* CuSb2As [P4mm]: r2SCAN meta-GGA ΔH<sub>f</sub> 0.18 eV/atom
* Y<sub>2</sub>Ti<sub>2</sub>O<sub>5</sub>S<sub>2</sub> [I4/mmm]: HSE06 hybrid DFT ΔH<sub>f</sub> -3.09 eV/atom
* Rb3KNb4(PO4)8 [P-1]: HSE06 hybrid DFT ΔH<sub>f</sub> -2.51 eV/atom
* ScPt<sub>2</sub>Si [Cmcm]: r2SCAN meta-GGA ΔH<sub>f</sub> -1.21 eV/atom
* HfMoGe [Pnma]: r2SCAN meta-GGA ΔH<sub>f</sub> -0.59 eV/atom
* MnAsSe<sub>3</sub> [C2/m]: r2SCAN+rVV10 ΔH<sub>f</sub> -0.39 eV/atom
* CaNi<sub>3</sub>Sb<sub>2</sub> [C2/m]: r2SCAN meta-GGA ΔH<sub>f</sub> -0.44 eV/atom
* norsethite BaMg(CO<sub>3</sub>)<sub>2</sub> [R-3c]: r2SCAN meta-GGA ΔH<sub>f</sub> -2.33 eV/atom; vs experiment: formation enthalpy = -2351 kJ/mol (298.15 K, temperature dependence of the solubility product)